{"formula": "LiMn₂GaO₄", "sg": "I4̄2m, No. 121", "xc": "hybrid DFT (HSE06)", "remark": "not the ground state", "net magnetization [μ_B/atom]": 1.25}
{"formula": "Mn₂ReFeB₄", "sg": "Pm, No. 6", "xc": "AM05", "net magnetization [μ_B/atom]": 0.74}
{"formula": "Fe₂As₂O₇", "sg": "C2/m, No. 12", "xc": "PBEsol+U", "net magnetization [μ_B/atom]": 0.73}
{"formula": "Pt₃Rh", "sg": "P6̄m2, No. 187", "case": "on the lattice of Pt3Au", "xc": "WC", "net magnetization [μ_B/atom]": 0.00}
{"formula": "Eu₆STe₅", "sg": "C2/m, No. 12", "xc": "DFT (r2SCAN)", "net magnetization [μ_B/atom]": 3.50}
{"formula": "La₄Fe₂Zn₂BC", "sg": "I4/mmm, No. 139", "xc": "DFT (PBEsol)", "net magnetization [μ_B/atom]": 0.06}
{"formula": "ScMnAsO", "sg": "P4/nmm, No. 129", "case": "-0.5% biaxial strain in the (001) plane", "xc": "DFT (PBEsol)", "net magnetization [μ_B/atom]": 0.38}
{"formula": "L12 CrNi₃", "case": "+1% uniaxial strain along [001]", "xc": "AM05", "net magnetization [μ_B/atom]": 0.53}
{"formula": "FeTaF₆", "sg": "Fm3̄m, No. 225", "case": "+2% uniaxial strain along [001]", "xc": "DFT (PBEsol)", "net magnetization [μ_B/atom]": 0.38}
{"formula": "FePt₂Ni", "sg": "P4/mmm, No. 123", "case": "-1.5% uniaxial strain along [001]", "xc": "rev-vdW-DF2", "net magnetization [μ_B/atom]": 1.16}
{"formula": "Zr4CoPd", "sg": "P4/mmm", "xc": "DFT (r2SCAN)", "net magnetization [μ_B/atom]": 0.20}
{"formula": "MgMnCo₂", "sg": "P4/mmm, No. 123", "case": "-0.75% biaxial strain in the (001) plane", "xc": "hybrid DFT (HSE06)", "remark": "doubtful: it relaxed to a cell whose proportions differ from the given one's by over 8%", "net magnetization [μ_B/atom]": 1.91}
{"formula": "EuIrGe₂", "sg": "R3̄m, No. 166", "xc": "DFT (r2SCAN)", "net magnetization [μ_B/atom]": 1.69}
{"formula": "Cr₆AlSi", "sg": "P4/mmm, No. 123", "xc": "DFT (r2SCAN)", "remark": "doubtful", "net magnetization [μ_B/atom]": 0.62}
{"formula": "SrEuAu₂P₂", "sg": "Imm2, No. 44", "xc": "DFT (r2SCAN)", "net magnetization [μ_B/atom]": 1.17}
{"formula": "Sr2K2NiO2S2", "sg": "I4/mmm", "xc": "HISS", "net magnetization [μ_B/atom]": 0.22}
{"formula": "CaMnCl₆", "sg": "C2, No. 5", "xc": "r²SCAN+rVV10", "net magnetization [μ_B/atom]": 0.38}
{"formula": "FeCoNiPt", "sg": "Pmmm, No. 47", "xc": "AM05", "net magnetization [μ_B/atom]": 1.39, "experimental value": "Fe0.25Co0.25Ni0.25Pt0.25 (alloy, Fm-3m): saturation moment per atom = 1.456 μB (50 K, isothermal magnetization curve)"}
{"formula": "Cr₂MoFe", "sg": "Fm3̄m, No. 225", "xc": "DFT (r2SCAN)", "remark": "not the ground state; doubtful", "net magnetization [μ_B/atom]": 0.44}
{"formula": "KBaV₂O₆", "sg": "Fm3̄m, No. 225", "case": "on the lattice of KBaTa2O6", "xc": "DFT (LDA)", "net magnetization [μ_B/atom]": 0.00}
{"formula": "Sc4HfNbCo6", "sg": "I4/mmm", "xc": "r²SCAN+rVV10", "net magnetization [μ_B/atom]": 0.29}
{"formula": "TiMo₂CN₂", "sg": "P3m1, No. 156", "xc": "BEEF-vdW", "net magnetization [μ_B/atom]": 0.07}
{"formula": "Heusler Co₂MnSb", "case": "at 6 GPa", "xc": "DFT (PBEsol)", "net magnetization [μ_B/atom]": 1.44}
{"formula": "Zr2Co2Ag", "sg": "C2/m", "xc": "DFT (LDA)", "net magnetization [μ_B/atom]": 0.12}
{"formula": "In₃TiAl₂Sb₆", "sg": "Pmm2, No. 25", "xc": "optB88-vdW", "net magnetization [μ_B/atom]": 0.08}
{"formula": "FeIr2Mg3", "sg": "P4/mmm", "xc": "r²SCAN+SOC", "remark": "not the ground state", "net magnetization [μ_B/atom]": 0.52}
{"formula": "B2 MnPd", "sg": "Pm3̄m, No. 221", "case": "+2% biaxial strain in the (110) plane, other dimensions held", "xc": "DFT (PBEsol)", "remark": "not the ground state", "net magnetization [μ_B/atom]": 2.21}
{"formula": "MoSeTe", "sg": "P3̄m1, No. 164", "case": "on the lattice of ZrSeTe", "xc": "HISS", "net magnetization [μ_B/atom]": 0.70}
{"formula": "VPtTe₄", "sg": "P3̄m1, No. 164", "xc": "rVV10", "net magnetization [μ_B/atom]": 0.26}
{"formula": "CaMnSi₂O₆", "sg": "R3̄, No. 148", "case": "-3% uniaxial strain along [11-20]", "xc": "PBEsol+U", "net magnetization [μ_B/atom]": 0.50}
{"formula": "NiPtO₃", "sg": "R3̄, No. 148", "xc": "PBEsol+SOC", "net magnetization [μ_B/atom]": 0.00}
{"formula": "MnIrCoGe", "sg": "F4̄3m, No. 216", "case": "at 6 GPa", "xc": "DFT (r2SCAN)", "net magnetization [μ_B/atom]": 1.25}